Mg3Ir2ZnSi2 in P3m1, Cd substituting for Mg (next to 4 Ir, 4 Mg and 3 Si), 1 in 12 by hybrid DFT (HSE06) → DOS near E_F (about ±0.4 eV) 0.199 states/eV per atom
(010) ZrTiN surface in C2/m, No. 12, 6.3 Å film by hybrid DFT (HSE06) (remark: doubtful: it includes the strain energy of another functional's geometry) → specific surface energy 2.36 J m⁻²
Pb2FeTaO6 in I4/m, No. 87 by DFT-PBEsol (remark: not the ground state) → minimum optical phonon frequency ω_min at the Γ point (imaginary modes negative) -69.81 1/cm
(10-10) LaPdGa surface in P-62m, No. 189, 12.4 Å film by DFT-PBEsol → calculated energy gap 0.00 eV
MoVSe4 in Pmma, No. 51, neutral Se-on-vanadium antisite (Se_V), 24-atom cell by hybrid DFT (HSE06) (remark: doubtful) → net spin magnetic moment per cell 2.52 μ_B
(010) FeSeS surface in P2_1/c, No. 14, 11.0 Å film by PBEsol+U (remark: doubtful: it includes the strain energy of another functional's geometry) → specific surface energy 1.14 J m⁻²
Pd5Au2Al in I4/mmm, No. 139, neutral Al vacancy (VAl), 32-atom cell by DFT-PBEsol → DOS near E_F (about ±0.4 eV) 0.789 states/eV per atom
Zr5NiSb3 in P63/mcm, Ta substituting for Zr (8-fold site), 1 in 20 by DFT (r2SCAN) → energy of substitution 1.29 eV
MgZn7S5Te3 in Cm, No. 8, Al substituting for Zn (AlZn) (site 4 of 7), 1 in 14 by DFT (r2SCAN) → energy of substitution 1.08 eV
LiScAuAl in F-43m, Lu substituting for Sc, 1 in 8 by hybrid DFT (HSE06) (remark: doubtful: it includes the strain energy of another functional's geometry) → energy of substitution 0.25 eV
(100) In3PAs2 surface in Imm2, No. 44, 4.3 Å film by hybrid DFT (HSE06) → calculated energy gap 2.32 eV [experiment: bulk In3PAs2 (alloy, F-43m): band gap 0.7 eV (0 K, transmission edge and photoluminescence)]
Fe3Al2Si3 in P-1, No. 2, W substituting for Al (WAl) (15-fold site), 1 in 8 by HLE17 (remark: doubtful: the moment doesn't fit the electron count, so bands are partly filled on this k-mesh) → calculated gap between the highest occupied and lowest unoccupied levels 0.000 eV
FeNbGe2 in P4/nmm, No. 129 by DFT (r2SCAN) → compression modulus 155 GPa
CsRbAu2S4 in P4/m by PET-MAD-S 1.6 (machine-learned potential) → ΔH_f -0.73 eV atom⁻¹
(10-10) NiAgBi2 surface in P-3m1, No. 164, 11.1 Å film by DFT (r2SCAN) → mean nearest-neighbor separation 2.690 Å, slab thickness between the outermost nuclei 9.735 Å, shortest interatomic distance 2.644 Å
(10-11) ordered Ga0.4Al0.6 surface in R-3m, No. 166, 10.0 Å film by PBEsol+D3(BJ) (remark: doubtful: it includes the strain energy of another functional's geometry) → specific surface energy 1.31 J m⁻²
(010) InGa3PAs3 surface in P1, No. 1, 4.0 Å film by hybrid DFT (HSE06) → calculated energy gap 2.34 eV
Pd3Te2 in Cmcm, (110) surface, 11.1 Å film by hybrid DFT (HSE06) (remark: doubtful: it includes the strain energy of another functional's geometry) → specific surface energy 0.62 J m⁻²
(100) SrCrMn2F8 surface in Cmmm, No. 65, 10.5 Å film by HISS (remark: not the ground state) → calculated energy gap 3.49 eV
CuMn2Sn2 in P2/c, No. 13, Bi substituting for Sn (BiSn) (6-fold site), 1 in 12 by PET-OMat-S (machine-learned potential) → energy of substitution 0.79 eV
SrAg2Al3 in P6/mmm by DFT (r2SCAN) → unit cell dimension a 5.627 Å, cell parameter along the c axis 4.414 Å
MnFe6Ga in P-6m2 by hybrid DFT (HSE06) → DOS near E_F (about ±0.4 eV) 0.390 states/eV per atom, spin polarization near E_F -47.78 %, maximum local spin moment 3.998 μ_B
TaPtSe3Te in Cm by rVV10 → ΔH_f -0.41 eV atom⁻¹
VSe5, Mo substituting for vanadium (Mo_V) in a sheet, 1 in 6 by DFT (r2SCAN) (remark: doubtful) → work function φ 4.54 eV